Calculated properties

Formula  Symmetry  Case  Method  Remark  Result  lab value
CoMn4Ta5  P4/mmm  -  PBEsol  -  volume 13.9 Å³/atom  -
Al2NbTi3  P4/mmm  -  HSE06  doubtful: it includes the strain energy of another functional's geometry  heat of formation -0.29 eV/atom  -
Ta3Cr2Mo4  P-3m1  +1.5% uniaxial strain along [1-100]  SevenNet-l3i5 (machine-learned potential)  -  strain energy Es 1.099 meV per atom; axial stress under uniaxial loading (tensile positive) 1.520 GPa  -
TaPt2Al5  I4/mmm  -  HSE06  -  calculated VBM–CBM gap 0.00 eV  -
TiSe5  Cmcm  at 1 gigapascals  r2SCAN+D3(BJ)  -  volume 23.4 Å³/atom  -
AgRu4MoNb2  P4/mmm  biaxially strained by -1% in the (001) plane  optB88-vdW  -  density of states within about 0.2 eV of the Fermi energy 0.859 states/eV per atom  -
YBa5C6  C2/m  -  PBEsol  doubtful: the result may have an error that comes from the set-up or the analysis  maximum first-shell Ba–neighbour separation r_max 3.153 angstrom  -
Ga3Ag3Y3SrBa2  Imm2  -  HSE06  -  heat of formation -0.27 eV/atom  -
HgLiFrSe2  I-4m2  -  PET-MAD-S 1.6 (machine-learned potential)  -  elastic tensor component C44 14.32 GPa; Poisson's ratio νH in the Hill approximation 0.251; speed of sound (longitudinal, polycrystalline) 2.622 km s⁻¹; transverse wave speed cT in a polycrystalline solid 1.511 km s⁻¹; elastic-constant Debye temperature TD 160.3 K  -
beta-PbO  Pbcm  under uniaxial strain of +2% in the [010] direction  r2SCAN+rVV10  -  volume 19.5 Å³/atom  unstrained PbO (Pbcm): volume 19.08 Å³/atom (diffraction)
C3H3IO2  Cmce  at 0.5 gigapascals  HSE06+D3(BJ)  doubtful  directionally averaged hole effective mass (harmonic mean) 4.334 m_e  -
BePb5S3Se3  P3m1  -  PBEsol  -  heat of formation -0.36 eV/atom  -
MnPt3Fe4  Pmmm  -  MACE-MPA-0 (machine-learned potential)  -  volume 13.7 Å³/atom  -
Ag2BeF4  I-42m  -  r2SCAN  -  volume 13.7 Å³/atom  -
HfMoS2Te2  P-6m2  -  rev-vdW-DF2  -  shear modulus (VRH average) 22.74 GPa; E_VRH 57.67 GPa; elastic tensor component C11 128.9 GPa; elastic tensor component C12 44.52 GPa; elastic tensor component C13 15.85 GPa; elastic tensor component C33 38.62 GPa  -
Cs3AsF6  Fm-3m  -  SCAN+rVV10  -  volume 22.1 Å³/atom  -
MnTlNaH6  F-43m  -  HSE06  not the ground state  calculated VBM–CBM gap 1.59 eV  -
Ni4Pd3Co  I4/mmm  -  r2SCAN  -  density of states within about 0.2 eV of the Fermi energy 1.026 states/eV per atom; spin polarization P close to the Fermi level -74.77 %; shear modulus (VRH average) 78.13 GPa; E_VRH 207.0 GPa; elastic tensor component C11 275.5 GPa; elastic tensor component C12 144.8 GPa  -
AlCa2AgTe4  I-42m  -  PBEsol  -  directionally averaged hole effective mass (harmonic mean) 2.286 m_e  -
CuSrSb  P4/nmm  -  LDA  doubtful: differences from other cells or methods may come from unequal k-meshes, smearings or other settings; without LO-TO splitting  highest phonon wavenumber at q = 0 (without LO–TO splitting) 173 cm-1  -
V4Hf3N7  C2/m  -  PBEsol  -  volume 10.0 Å³/atom  -
IrCo3Ag4Te8  R-3m  -  HSE06  doubtful  calculated lowest direct band-gap energy E_dir 0.900 eV  -
CaMg2Ir  Cmcm  +1% biaxial strain in the (001) plane  PBEsol  -  volume 21.9 Å³/atom  -
Zr4B2SbS  P-6m2  -  HISS  -  calculated VBM–CBM gap 0.00 eV  -